First-principles data

PBEsol+D3 run on orthorhombic LaBiIn2O6 (lanthanum bismuth indium oxide) (space group Pmn21, orthorhombic) (remark: doubtful: it includes the strain energy of another functional's geometry) finished: energy of formation = -2.1 eV/atom
PBEsol run on tetragonal Ag3 Si1 Te4 (space group I-42m, tetragonal), I incorporated on the Te sublattice (I_Te), site fraction 1/16 finished: density of states within about 0.4 eV of the Fermi level = 0.426 states/eV per atom
HSE06 run on TaCoTe5 (space group Cmcm) finished: calculated band gap = 0.0 eV
r2SCAN+D3(BJ) run on dehydroxylated pyrophyllite (Al2Si4O11) (space group P-1, triclinic) finished: lattice constant a = 5.183 Å, lattice constant b = 5.190 Å, lattice constant c = 9.355 Å, density = 2.621 g/cm³, mean distance to the nearest neighbour = 1.629 Å, mean distance from Si to its 4 nearest neighbours = 1.621 Å; vs experimental value: a = 5.191 Å (powder X-ray diffraction, on the paper's own axes)
HSE06 run on trigonal intermetallic PdAu3Sn6 (space group P3m1, trigonal), (11-20)-oriented surface, 9.0 Å thick film (remark: doubtful: it includes the strain energy of another functional's geometry) finished: surface energy = 0.6 J/m2
HSE06 run on tetragonal intermetallic V2Co2Zn (space group P4/mbm, tetragonal), (101)-oriented surface, 9.9 Å thick film finished: density of states within about 0.2 eV of the Fermi level = 0.459 states/eV per atom
MACE-MPA-0 (machine-learned potential) run on Sc6Ag5Sn (space group Immm) finished: energy of formation = -0.4 eV/atom
rVV10 run on hexagonal Pt2B (platinum boride) (space group P63/mmc, hexagonal), Ni incorporated on the Pt sublattice (Ni_Pt), site fraction 1/16 finished: substitution energy = 0.1 eV
v2-sregTM run on intermetallic MgScRhPd, thin (110)-oriented layer, thickness ~11 Å, Cd replacing the outermost Mg atoms finished: density of states within about 0.2 eV of the Fermi level = 0.422 states/eV per atom
optB88-vdW run on monoclinic Hf1 S1 Te1 (space group P21/m, monoclinic), neutral Hf vacancy (V_Hf), relative to the pure elements, supercell of 24 atoms finished: defect formation energy = 5.0 eV
LAK run on Ge1 O6 Pd2, neutral O vacancy (V_O) (next to 1 Ge and 2 Pd) in a sheet, simulation box of 27 atoms (remark: doubtful) finished: ionization energy = 7.6 eV
LDA run on monoclinic Br1 I3 Mg2 (space group Pm, monoclinic), freestanding sheet, 1L (remark: doubtful) finished: mean electron mass = 0.40 m_e